{"compound": "tetragonal MnCdSi", "space_group": "P4/nmm, no. 129", "system": "at the lattice parameters of MgMnSi", "method": "HSE06 hybrid DFT", "calculated band gap [eV]": 0.00}
{"compound": "monoclinic Al₃Pd₄La", "space_group": "C2/m, no. 12", "method": "r2SCAN meta-GGA", "calculated band gap [eV]": 0.00}
{"compound": "monoclinic CoTi₂Ge₂", "space_group": "C2/m, no. 12", "system": "external pressure of 15 GPa", "method": "HSE06 hybrid DFT", "calculated band gap [eV]": 0.00}
{"compound": "orthorhombic Hf₂CuScN₄", "space_group": "Cmcm, no. 63", "method": "HISS", "calculated band gap [eV]": 1.46}
{"compound": "monoclinic C₂₄H₁₆S₂", "space_group": "P2₁/c, no. 14", "system": "external pressure of 1 GPa", "method": "DD-r²SCANH", "calculated band gap [eV]": 3.08}
{"compound": "rhombohedral ZrIn₂I₆", "space_group": "R-3, no. 148", "method": "r²SCAN+rVV10", "calculated band gap [eV]": 1.54}
{"compound": "trigonal AlGa₂N₃", "space_group": "P3m1, no. 156", "system": "+1% (0001) biaxial strain", "experiment": "AlGa2N3 (alloy, P63mc): band gap 4.09 eV (film, photoluminescence peak)", "method": "rVV10", "calculated band gap [eV]": 2.34}
{"compound": "ε-Ni₃N", "system": "+2% (10-10) biaxial strain", "method": "vdW-DF2", "calculated band gap [eV]": 0.00}
{"compound": "tetragonal PdRh₄La₂As₃", "space_group": "P-4m2, no. 115", "method": "HSE06 hybrid DFT", "calculated band gap [eV]": 0.00}
{"compound": "hexagonal AlAgO₂", "space_group": "P6₃/mmc, no. 194", "experiment": "AlAgO2 (Pna21): optical gap 2.8 eV (give or take 0.1, at an unstated temperature, by diffuse reflectance, on a powder)", "method": "r²SCAN0", "calculated band gap [eV]": 3.94}
{"compound": "tetragonal Ti₂LaNaO₆", "space_group": "P4/mmm, no. 123", "system": "under uniaxial strain of +1.6% in the [110] direction", "method": "HSEsol", "calculated band gap [eV]": 3.32}
{"compound": "orthorhombic Al₃In₂As₃Sb₂", "space_group": "Imm2, no. 44", "system": "+1.5% (001) biaxial strain", "method": "PBE0", "calculated band gap [eV]": 1.66}
{"compound": "tetragonal TaPb₂ScO₆", "space_group": "I4/m, no. 87", "method": "DFT (PBEsol)", "calculated band gap [eV]": 2.22}
{"compound": "Ca3MgMo4O16", "space_group": "C2", "method": "r2SCAN meta-GGA", "calculated band gap [eV]": 3.09}
{"compound": "orthorhombic Ag₂Cs₄PAs", "space_group": "Amm2, no. 38", "system": "+0.8% (100) biaxial strain", "method": "HSE06 hybrid DFT", "calculated band gap [eV]": 1.66}
{"compound": "corundum-type V₂O₃", "space_group": "R-3c, no. 167", "system": "-0.5% (11-20) biaxial strain", "experiment": "unstrained V2O3 (phase not stated): band gap 0.6 eV (approximate, insulating phase below about 150 K)", "method": "PBEsol+DMFT", "calculated band gap [eV]": 0.00}
{"compound": "tetragonal NbSrPSe₂", "space_group": "P4/mmm, no. 123", "method": "r2SCAN meta-GGA", "calculated band gap [eV]": 0.00}
{"compound": "tetragonal Zn₃BN₃", "space_group": "P4/mmm, no. 123", "method": "DFT (PBEsol)", "calculated band gap [eV]": 0.00}
{"compound": "triclinic BeLi₂SiTe₄", "space_group": "P1, no. 1", "system": "+4.5% (001) biaxial strain", "method": "sX-LDA", "calculated band gap [eV]": 0.90}
{"compound": "cubic NbAlBa₂O₆", "space_group": "Fm-3m, no. 225", "system": "(111) biaxial strain, ε∥ = +2%, ε⊥ = 0", "method": "DD-r²SCANH", "calculated band gap [eV]": 5.12}
{"compound": "W2MoCo3", "space_group": "Pmm2", "method": "vdW-DF3-opt1", "calculated band gap [eV]": 0.00}
{"compound": "tetragonal Au₈Mo", "space_group": "I4/mmm, no. 139", "method": "rMS-RPBEl", "calculated band gap [eV]": 0.00}
{"compound": "rhombohedral NiCoVSi₃", "space_group": "R3m, no. 160", "method": "HSE06 hybrid DFT", "calculated band gap [eV]": 0.27}
{"compound": "W2Mo2CrN5", "space_group": "P3m1", "system": "P3m1 order with 9% unlike pairs", "method": "r2SCAN meta-GGA", "calculated band gap [eV]": 0.00}
{"compound": "monoclinic Nb₄Ta₂Mo", "space_group": "C2/m, no. 12", "system": "external pressure of 3 GPa", "method": "r2SCAN meta-GGA", "calculated band gap [eV]": 0.00}
{"compound": "monoclinic NbTa₂SbO₁₀", "space_group": "Pm, no. 6", "system": "+3% (010) biaxial strain", "method": "PBE0@PBE", "calculated band gap [eV]": 4.03}
{"compound": "monoclinic CuNi₂RuFe₂", "space_group": "C2, no. 5", "system": "moments aligned ↑↑↓", "method": "HSE06 hybrid DFT", "calculated band gap [eV]": 0.00}
{"compound": "trigonal PtTiS₄", "space_group": "P-3m1, no. 164", "system": "at the lattice parameters of SnPtS₄", "method": "HSE06+D3", "calculated band gap [eV]": 0.94}
{"compound": "monoclinic AlIn₂P₃", "space_group": "C2/m, no. 12", "method": "DFT (PBEsol)", "calculated band gap [eV]": 0.00}
{"compound": "tetragonal Al₃PtIr₂", "space_group": "P4/mmm, no. 123", "method": "r2SCAN meta-GGA", "calculated band gap [eV]": 0.00}
{"compound": "GeSe", "space_group": "P63/mmc", "system": "+2.4% biaxial strain in the (10-10) plane, other dimensions held", "experiment": "unstrained GeSe (orthorhombic, Pnma): band gap 1.16 eV", "method": "DFT (PBEsol)", "calculated band gap [eV]": 0.00}
{"compound": "rhombohedral AlInO₃", "space_group": "R3c, no. 161", "system": "-1% (0001) biaxial strain", "method": "DFT (PBEsol)", "calculated band gap [eV]": 2.51}